DFT results

compound	symmetry	case	method	remark	ionization energy [eV]	measured
monoclinic Br2Cl3Na5 (100)	C2/m, No. 12	slab thickness = 9.1 Å	r2SCAN	-	6.70	-
orthorhombic tridymite (SiO2)	C2221	(110) surface, 13.2 Å film	r2SCAN+rVV10	-	6.77	SiO2 (amorphous): ionisation energy 9.4 eV
trigonal AlGaP2 (11-20)	P3m1, No. 156	slab thickness = 3.9 Å	LAK	-	6.19	-
CdHgSSe	R3m	(11-20) surface, 4.2 Å film	HSE03	-	6.02	-
rhombohedral GaS	R3m, No. 160	nanosheet, 1L nanosheet	LDA	-	6.49	GaS (P63/mmc): ionisation energy 6.5 eV (ultraviolet photoemission in ultrahigh vacuum)
In2AlP2As	Cm	(010) surface, 4.1 Å film	PBEsol	-	5.48	-
trigonal CaMgTe2 (11-20)	P3m1, No. 156	slab thickness = 7.1 Å	LAK	-	5.49	-
HfSSe	-	nanosheet	TPSS	-	5.89	-
MgV2O6	C2/m	(110) surface, 12.7 Å film	PBE	-	7.26	-
cubic BH4K (110)	F-43m, No. 216	slab thickness = 4.7 Å	HSE06+D3(BJ)	-	7.67	-
CdZnS2	R3m	(11-20) surface, 3.9 Å film	PBEsol	-	6.18	-
monoclinic In4SSe3	Cm, No. 8	nanosheet, 2-layer stack	LDA	doubtful	5.88	-
half-Heusler CoSbTi (110)	F-43m, No. 216	slab thickness = 6.2 Å	r2SCAN	-	4.33	-
tetragonal AgInTe2 (110)	I-42d, No. 122	slab thickness = 7.0 Å	r2SCAN	-	5.47	-
Pb4SnS4Se	I4mm	(100) surface, 6.4 Å film	HSEsol	-	4.81	-
beta-Ge3N4 (0001)	P63/m, No. 176	slab thickness = 7.7 Å	PBE0@PBE	-	7.17	-
orthorhombic Ca2O4Pb (010)	Pbam, No. 55	slab thickness = 4.9 Å	HSE06@PBE	-	6.08	-
orthorhombic CGe2Si3 (100)	Imm2, No. 44	slab thickness = 7.2 Å	MS2	-	5.00	-
Sb2SnZn	-	slab cut parallel to the (110) plane, thickness t ≈ 9 Å	HSE06@PBE	-	4.73	-
3C-CSi (110)	F-43m, No. 216	H-passivated thin film, t = 9.3 Å	HSE06@PBE	-	5.69	-
tetragonal CaCdF4 (101)	P4/mmm, No. 123	slab thickness = 9.5 Å	revPBE+D3(BJ)	-	7.93	-
CuPt-ordered AsIn2P (11-20)	R3m, No. 160	slab thickness = 6.3 Å	PBE	-	5.03	-
monoclinic LaO6Sc2Y (010)	Cm, No. 8	slab thickness = 6.8 Å	LDA	-	4.73	-
2H-AlN (11-20)	-	slab thickness = 6.3 Å	HSE06	-	6.67	AlN (P63mc): ionisation energy 9.5 eV (air-exposed epitaxial film, unchanged after sputter and anneal, synchrotron ARUPS)
orthorhombic AlAs3GaIn (010)	Imm2, No. 44	slab thickness = 8.3 Å	r2SCAN+D3(BJ)	-	5.24	-
orthorhombic Br2Cl3Cs3IRb3 (010)	Cmm2, No. 35	slab thickness = 8.7 Å	PBEsol	-	5.14	-
MgC2	I4/mmm	(001) surface, 11.2 Å film	PBEsol	doubtful: the cells may differ in a second way, such as a distortion that only some of them made, so their differences needn't come from the stated change	6.60	-
rutile O2Sn (001)	-	slab thickness = 4.9 Å	HSE06@PBE	-	7.65	O2Sn (P42/mnm): ionisation energy 7.9 eV (valence band maximum relative to vacuum)
Br6Na2Re	-	nanosheet	r2SCAN	-	6.82	-
cotunnite-type F2Pb (010)	-	slab thickness = 5.8 Å	r2SCAN	-	6.38	-
monoclinic MoS5SeW2	Cm, No. 8	nanosheet, 2-layer stack	r2SCAN+D3(BJ)	doubtful	5.14	-
orthorhombic GeS	-	nanosheet, 3-layer stack	LDA	-	5.29	GeS (orthorhombic layered, Pnma): ionisation energy 5.74 eV (XPS)